{"compound": "LuTaO4", "space_group": "P-4m2", "method": "GGA-PBE", "calculated band gap [eV]": 2.17}
{"compound": "HgZnS2", "space_group": "P3m1", "method": "PET-OMat-S+D3(BJ) (machine-learned potential)", "lowest optical phonon at the zone centre (negative if imaginary) [cm⁻¹]": 39.98}
{"compound": "VNbC2", "space_group": "R-3m", "method": "GGA-PBEsol", "volume [Å³/atom]": 9.9}
{"compound": "InGaNSb", "space_group": "P3m1", "system": "-3% (0001) biaxial strain", "method": "GGA-PBEsol", "remark": "doubtful", "mean Fermi velocity [10⁵ m/s]": 5.012, "energy relative to the unstrained cell [meV/atom]": 14.36}
{"compound": "HfSTe", "system": "two-dimensional structure, biaxially strained in plane by +1%", "method": "GGA-PBE", "remark": "without LO-TO splitting", "highest zone-center phonon [cm-1]": 276}
{"compound": "BaAl2ZrO6", "space_group": "P2_1/m", "method": "GGA-PBEsol", "electron effective mass [m_e]": 0.66}
{"compound": "NiAl4", "space_group": "C2/m", "system": "at 15 GPa", "method": "PET-OMat-S (machine-learned potential)", "volume [Å³/atom]": 13.1}
{"compound": "IrBr3", "system": "two-dimensional structure", "method": "r²SCAN", "ionization potential [eV]": 6.05}
{"compound": "VOF3", "space_group": "Pnc2", "system": "+1.5% (100) biaxial strain", "method": "PET-OMat-S+D3(BJ) (machine-learned potential)", "volume [Å³/atom]": 14.1, "experiment": "unstrained VOF3 (P21/c): volume = 13.02 Å³/atom (183 K, diffraction)"}
{"compound": "Si5GeN8", "space_group": "Pm", "system": "(001) in-plane biaxial strain of +1.5%, no out-of-plane cell relaxation", "method": "GGA-PBE", "mean distance to the nearest neighbour [Å]": 1.763, "shortest distance from Si to its first shell of neighbours [Å]": 1.734, "longest distance from Si to its first shell of neighbours [Å]": 1.787}
{"compound": "Ba2TiSnO6", "space_group": "P4/mmm", "system": "(100) in-plane biaxial strain of +2%, no out-of-plane cell relaxation", "method": "GGA-PBEsol", "energy relative to the unstrained cell [meV/atom]": 12.47, "mean in-plane stress, positive in tension [GPa]": 7.142}
{"compound": "Cu4V3Sn4", "space_group": "Immm", "method": "GGA-PBE", "volume [Å³/atom]": 17.8}
{"compound": "HoNi4S7", "space_group": "Pmmn", "method": "GGA-PBE", "remark": "4f levels left out", "calculated gap between filled and empty bands at the mesh's k-points, which can be wider than the band gap (0 if under 0.1 eV) [eV]": 0.00}
{"compound": "Cu2WS4", "system": "two-dimensional structure, biaxially strained in plane by +4%", "method": "GGA-PBEsol", "remark": "without LO-TO splitting", "highest zone-center phonon [cm-1]": 453}
{"compound": "TaSbO5", "space_group": "P2/m", "method": "HSE06@PBE", "calculated band gap [eV]": 2.56}
{"compound": "PtRu2", "space_group": "I4/mmm", "method": "GGA-PBE", "density [g/cm³]": 15.27, "mean distance to the nearest neighbour [Å]": 2.642, "lattice constant a [Å]": 2.721, "lattice constant c [Å]": 11.67, "mean distance from the Ru site to its 12 nearest neighbours [Å]": 2.709}
{"compound": "Pb2TiSnO6", "space_group": "Pmm2", "method": "r²SCAN", "remark": "doubtful", "hole mass (harmonic mean over directions) [m_e]": 0.707}
{"compound": "In3As2Sb", "space_group": "P3m1", "method": "GGA-PBEsol", "volume [Å³/atom]": 30.4}
{"compound": "HfSiO4", "space_group": "Cmmm", "method": "GGA-PBEsol", "volume [Å³/atom]": 10.2, "experiment": "HfSiO4 (I41/amd): volume = 10.73 Å³/atom (diffraction)"}
{"compound": "ZrO2", "space_group": "Pbcn", "system": "in the unit cell of TiO2", "method": "PW91", "electron effective mass [m_e]": 1.57}
{"compound": "vacancy-ordered double perovskite Cs2TeCl6", "space_group": "Fm-3m", "system": "-1.5% uniaxial strain along [110], other dimensions held", "method": "DFT-LDA", "calculated smallest direct gap [eV]": 2.472}
{"compound": "Te", "space_group": "Pmma", "method": "MACE-MPA-0 (machine-learned potential)", "remark": "doubtful", "volume [Å³/atom]": 32.6, "experiment": "Te (P3221): volume = 33.77 Å³/atom (diffraction)"}
{"compound": "CsMnOF3", "space_group": "Pbam", "method": "PBE+U", "formation energy [eV/atom]": -2.46}
{"compound": "Co2PAs", "space_group": "P-6m2", "method": "r²SCAN", "density of states within about 0.2 eV of the Fermi level [states/eV per atom]": 0.546, "mean Fermi velocity [10⁵ m/s]": 5.211}